Within PET-OMat-S (machine-learned potential), ZrCd2 intermetallic in I41/amd is found to have an average volume per atom of 22 Å^3/atom.
Within DFT-PBEsol, V2CrN in P63/mmc is found to have an average volume per atom of 11 Å^3/atom.
Within rVV10, W2VSe4Te2 in P3m1 (biaxial ε∥ = -2%, (0001) plane) is found to have an average volume per atom of 23 Å^3/atom.
Within hybrid DFT (HSE06), beryllium copper zirconium sulfide (BeCu2ZrS4) in P1 is found to have an average volume per atom of 18 Å^3/atom.
cesium rubidium copper fluoride (Cs2RbCuF6) in Fm-3m was studied in MACE-MPA-0 (machine-learned potential), where its average volume per atom equals 20 Å^3/atom.
In3AlP3Bi in Pm was studied in PET-OMAD-S (machine-learned potential), where its average volume per atom equals 27 Å^3/atom.
Within vdW-DF-C09, Ir3Pd5 intermetallic in P4/mmm is found to have an average volume per atom of 14 Å^3/atom.
Within MACE-MPA-0 (machine-learned potential), Sc2MnNiO6 in P21/c is found to have an average volume per atom of 10 Å^3/atom.
Within PET-OMat-S (machine-learned potential), Ca2Ti2S3O3 in Fmm2 is found to have an average volume per atom of 16 Å^3/atom.
Within DFT (r2SCAN), CsCoS2 in R3m is found to have an average volume per atom of 21 Å^3/atom.
Zr4Ti4CuAg3 intermetallic in I4mm was studied in DFT-PBEsol, where its average volume per atom equals 18 Å^3/atom.
CsRbCd2SbAs in P4mm was studied in PET-OMAD-S (machine-learned potential), where its average volume per atom equals 32 Å^3/atom.
Sn7Se5Te2 in R-3m was studied in DFT-PBEsol, where its average volume per atom equals 28 Å^3/atom.
Within SevenNet-l3i5 (machine-learned potential), CsPdO6Cl in P312 is found to have an average volume per atom of 17 Å^3/atom.
Au3Cu3P2S8 in P1 was studied in DFT (r2SCAN), where its average volume per atom equals 20 Å^3/atom.
Within MEAM (force field), Fe7Pd9 intermetallic in I4/mmm (biaxial ε∥ = +0.5%, (110) plane) (remark: not the ground state; doubtful: it relaxed to a cell whose proportions differ from the given one's by over 8%) is found to have an average volume per atom of 14 Å^3/atom.
LaAgPb2Al in I-4m2 was studied in LAK, where its average volume per atom equals 29 Å^3/atom.
Within DFT (LDA), TiZnAl in P63/mmc (+2% uniaxial strain along [1-100]) is found to have an average volume per atom of 15 Å^3/atom.
CaSrPBr in R3m was studied in hybrid DFT (HSE06), where its average volume per atom equals 30 Å^3/atom.
CoZn13 in C2/m was studied in hybrid DFT (HSE06), where its average volume per atom equals 14 Å^3/atom. Experiment gives CoZn13 (C2/m) a volume of 14.32 Å³/atom (diffraction).
Within SG4, tin cadmium telluride (Sn5CdTe6) in C2/m is found to have an average volume per atom of 30 Å^3/atom.
Nb11V in Cmmm was studied in DFT (r2SCAN), where its average volume per atom equals 18 Å^3/atom.
Within hybrid DFT (HSE06), KPbGeO3F in P-6m2 is found to have an average volume per atom of 20 Å^3/atom.
MnFePtNi5 in P4/mmm was studied in PET-OMat-S (machine-learned potential), where its average volume per atom equals 12 Å^3/atom.